crystal & space group & system & experiment & functional & remark & result \\
\hline
Pb3Zn2Se2Te3 & Cm & - & - & r2SCAN meta-GGA & - & volume 32.9 Å³ per atom \\
Zr5TiO3 & P31m & - & - & SevenNet-0 (machine-learned potential) & - & volume 14.9 Å³ per atom \\
CuAu-ordered AlGaN2 & - & (1+1) SL & - & r2SCAN meta-GGA & doubtful: two programs disagree under PBEsol & lattice thermal conductivity along the c axis at 300 K 119.7 W/(m K) \\
zinc-blende ZnSe & F-43m & +2.25% uniaxial strain along [110] & unstrained ZnSe (F-43m): band gap = 2.82 eV & DD-RSH-CAM & - & calculated smallest direct gap 2.873 eV \\
Hf2Ir2BiSb (hafnium iridium bismuth antimonide) & P-4m2 & - & - & HSE06 hybrid DFT & - & volume 21.2 Å³ per atom \\
Sr2HFCl2 & P-4m2 & - & - & DFT (PBEsol) & - & static dielectric constant 8.9 \\
Be2TeO & P-4m2 & - & - & RPA@r²SCAN & doubtful: the cell and its end members may not have kept one structure & energy of mixing from BeTe and BeO in the F-43m structure 759.5 meV/atom \\
Ca2IrO3 (calcium iridium oxide) & Immm & - & - & HSE06 hybrid DFT & - & density of states within about 0.2 eV of the Fermi level 0.266 states/eV per atom \\
CaMgSi2N4 & I-4 & - & - & SevenNet-0 (machine-learned potential) & - & elastic constant C44 104.6 GPa; Poisson's ratio (Hill average) 0.306; longitudinal speed of sound in a polycrystal 8.425 km/s; transverse speed of sound in a polycrystal 4.455 km/s; elastic Debye temperature 655.0 K \\
SrPtCuZn intermetallic & R3m & - & - & DFT-LDA & - & density of states within about 0.2 eV of the Fermi level 0.386 states/eV per atom; mean Fermi velocity 6.169 10⁵ m/s \\
Sc6In2GaS3 (scandium indium gallium sulfide) & C2/m & - & - & r2SCAN meta-GGA & - & calculated band gap 0.00 eV \\
Pb2HfSnO6 (lead hafnium tin oxide) & Imm2 & using the Pb2HfTiO6 cell parameters & - & TASK & - & calculated band gap 2.68 eV \\
Hf2W3Pt intermetallic & R-3m & - & - & DFT (PBEsol) & - & formation energy -0.28 eV per atom \\
MgCN2 & C2/m & - & - & HSE06 hybrid DFT & - & calculated band gap 5.12 eV \\
InGa3N4 (indium gallium nitride) & R3m & +1.5% shear deformation between [1-100] and [11-20] & - & SevenNet-0 (machine-learned potential) & without LO-TO splitting & highest zone-center phonon 653 cm⁻¹ \\
ScIrCo4 intermetallic & F-43m & - & - & DFT (PBEsol) & - & volume 12.3 Å³ per atom \\
Cu3Ni2 intermetallic & C2/m & using the Mo3Ni2 cell parameters & - & r2SCAN meta-GGA & without LO-TO splitting & highest zone-center phonon 188 cm⁻¹ \\
ZnV2O6 (zinc vanadium oxide) & C2 & - & - & DFT (PBEsol) & - & mean distance from V to its 2 nearest neighbours 1.655 Å \\
Ti2Ni2GeSi & R3m & - & - & DFT (PBEsol) & - & electron effective mass 0.88 electron masses \\
Ca3ZnAl3Ge2 (calcium zinc aluminum germanide) & P-62m & - & - & SOGGA & - & volume 20.2 Å³ per atom \\
SrCdCu4O6 & Pmm2 & +3.6% biaxial strain in the (001) plane & - & r2SCAN meta-GGA & - & longest distance from Cd to its first shell of neighbours 2.522 Å; strain normal to the (001) plane -3.746 % \\
MnFe3 intermetallic & Pm-3m & - & - & DFT (PBEsol) & doubtful & elastic constant C12 160.3 GPa; elastic constant C44 229.7 GPa; largest spin moment on one atom 2.211 μB; Poisson's ratio (Hill average) 0.212; longitudinal speed of sound in a polycrystal 6.904 km/s; transverse speed of sound in a polycrystal 4.173 km/s \\
SrPdH6 (strontium palladium hydride) & R-3m & - & - & HSE06 hybrid DFT & - & lattice constant a 4.836 Å; lattice constant c 12.34 Å; density 3.989 g/cm³; mean distance to the nearest neighbour 1.747 Å \\
Ti2ZrMo2 intermetallic & R-3m & - & - & DFT (PBEsol) & - & volume 16.9 Å³ per atom \\